Simulation summary

## ZrSnS4, 2D form, biaxial in-plane strain ε = +0.5%
WC results
remark: doubtful: the gap is so narrow that the bands may be inverted
hole effective mass (harmonic mean over directions): 0.326 m₀

## monoclinic Si3CO8 in C2/m
PBE results
hole effective mass (harmonic mean over directions): 1.586 m₀

## tetragonal Cu2S in P43212
r2SCAN results
hole effective mass (harmonic mean over directions): 1.014 m₀
experimental value: Cu2S (γ): hole mass = 1.7 m_e (300 K)

## CdGa2O4 spinel
r2SCAN+D4 results
remark: doubtful
hole effective mass (harmonic mean over directions): 1.394 m₀

## orthorhombic InCrO3 in Pna21, +2.4% (100) biaxial strain
PW91 results
hole effective mass (harmonic mean over directions): 2.394 m₀
largest single-site spin moment (m_max): 2.793 μB
experimental value: unstrained InCrO3 (Pnma): ordered moment = 2.5 μB (for Cr, 1.5 K, neutron powder diffraction)

## Sr2HfZrO6 in I4/m
LDA+U results
remark: doubtful
hole effective mass (harmonic mean over directions): 2.224 m₀

## monoclinic SnGeSeTe in Pm
rev-vdW-DF2 results
hole effective mass (harmonic mean over directions): 0.356 m₀

## W3MoSe6Te2 in Pmm2, -1% uniaxial strain along [001]
LDA results
remark: doubtful
hole effective mass (harmonic mean over directions): 1.067 m₀

## PtZnO2 in P4/nmm, -0.75% biaxial strain in the (001) plane
SCAN results
hole effective mass (harmonic mean over directions): 1.461 m₀

## orthorhombic SiO2 in Cmcm, -0.5% (100) biaxial strain
r2SCAN results
remark: doubtful
hole effective mass (harmonic mean over directions): 2.048 m₀

## Pb3Si3N8 in R3
PBE results
remark: doubtful: the gap is so narrow that the bands may be inverted
hole effective mass (harmonic mean over directions): 1.354 m₀

## hexagonal Mg3SeTe2 in P-6m2
PBEsol results
hole effective mass (harmonic mean over directions): 0.385 m₀